| Compound | Symmetry | Case | Theory | Remark | Result | measured |
|---|---|---|---|---|---|---|
| PtRhTe3 | R-3m, #166 | - | r²SCAN+rVV10 | - | volume 23.6 Å³ per atom | - |
| K3S4V | Cmc21, #36 | - | PBE | - | volume 29.2 Å³ per atom | K3S4V (Pnma): volume = 27.56 Å³/atom (diffraction) |
| MnTcBr6 | R3 | - | r²SCAN | - | volume 30.0 Å³ per atom | - |
| Ca2Co3Fe2O10 | C2, #5 | element: Fe | PBEsol+U+V (U and V by linear response) | - | largest moment of an atom by PBEsol+U+V 3.86 μB | - |
| Tl2Ag2TeS | Pmc21 | - | HSE06 | - | calculated least direct gap 1.37 eV | - |
| CoGe2O6Sr | P63, #173 | - | r²SCAN+U | the magnetic order is undecided | largest atomic moment 2.55 μB; magnetisation 0.27 T; lead of parallel spins over the best other order 0.0 meV per magnetic atom | - |
| CaNiSc3Si5 | Pmmn, #59 | - | r²SCAN | - | net magnetic moment 0.00 μB per atom | - |
| Ta2Si | P4/nmm | - | PBE | - | formation energy -0.38 eV per atom | Ta2Si (I4/mcm): formation enthalpy = -127 kJ/mol (298 K) |
| β-AsLiSe2 | - | - | r²SCAN | - | density 4.37 g/cm³; energy above competing phases -17 meV/atom; cohesive energy 3.02 eV/atom | - |
| NaAu | Fm-3m | - | PBE | - | formation energy -0.14 eV per atom | - |
| K3NiS3 | C2/m, #12 | - | r²SCAN | - | formation energy -1.02 eV per atom | - |
| NaNi3CoO5 | P2/m | - | r²SCAN | - | net magnetic moment 0.00 μB per atom | - |
| Au9GeLa4 | Amm2, #38 | - | a learned potential, which relaxed it where DFT didn't | - | volume, as a learned potential alone relaxes it 22.53 Å³ per atom; formation energy, as a learned potential alone relaxes it -0.662 eV per atom; energy above rivals, as a learned potential alone relaxes it 80 meV per atom | - |
| In5S8 | F-43m, #216 | - | r²SCAN | - | net magnetic moment 0.08 μB per atom | - |
| Cu2Te2Tl | I4/mmm, #139 | - | r²SCAN | - | density 7.79 g/cm³; energy above competing phases -36 meV/atom; cohesive energy 3.08 eV/atom; states at Fermi level 0.33 per eV per atom | - |
| CsRb2Au3Bi2 | R3m | - | r²SCAN+rVV10 | - | net magnetic moment 0.00 μB per atom | - |
| NiO | Fm-3m, #225 | - | r²SCAN | - | shear modulus 101 GPa; Young's modulus 262 GPa | shear modulus = 84 GPa (298 K, fully dense), Young's modulus = 231.9 GPa (single crystal, 298 K) |
| Li4MnO4F | I-4 | transition: Curie | r²SCAN+rVV10 fit to orders | - | Curie-Weiss temperature by the fit to orders 17 K; magnon bandwidth by the fit to orders 11 meV; spin-wave stiffness by the fit to orders 14 meV Å² | - |
| AgOSeY | P4/nmm, #129 | - | r²SCAN | - | formation energy -2.16 eV per atom | - |
| O8P4 | C2/c, #15 | - | r²SCAN+D4 | - | density 2.60 g/cm³; energy above competing phases 75 meV/atom | P2O4 (phase not stated): density = 2.54 g/cm³ (molecular formula O8P4) |
| TaTe | P4/nmm, #129 | - | r²SCAN+rVV10 | - | density 10.78 g/cm³; energy above competing phases 220 meV/atom; cohesive energy 5.56 eV/atom; states at Fermi level 0.68 per eV per atom | - |
| EuBiSe2F | P4/nmm | - | r²SCAN | - | density 7.32 g/cm³; cohesive energy 4.02 eV/atom; states at Fermi level 1.00 per eV per atom | - |
| Cu2Sb-type MnSbZn | - | - | r²SCAN | - | volume 18.4 Å³ per atom | - |
| GeH2O4Sr | Cc, #9 | - | r²SCAN+rVV10 | - | formation energy -2.03 eV per atom | - |
| FeMn6Ru | R-3m, #166 | - | r²SCAN | - | density 7.52 g/cm³; energy above competing phases 64 meV/atom; cohesive energy 3.80 eV/atom; states at Fermi level 0.76 per eV per atom | - |
| KCuS | Pnma | - | HSE06 | - | calculated band gap 2.60 eV | - |
| Cl2FeI4Th | C2/m, #12 | - | r²SCAN+U | - | calculated band gap 2.36 eV | - |
| CrMn2O6W | P1, #1 | - | r²SCAN+U | - | net magnetic moment 0.00 μB per atom | - |
| F3Re | Pm-3m, #221 | - | r²SCAN+rVV10 | - | volume 16.4 Å³ per atom | - |
| CoFeMnO4 | Pnma, #62 | - | r²SCAN+U | - | net magnetic moment 0.86 μB per atom | - |
| Br4CuHgLi | I-4, #82 | - | r²SCAN | - | density 4.96 g/cm³; energy above competing phases 14 meV/atom; cohesive energy 2.43 eV/atom | - |
| ordered Hf0.5Ti0.5Mo2 | F-43m, #216 | - | PBE | - | net magnetic moment 0.00 μB per atom | - |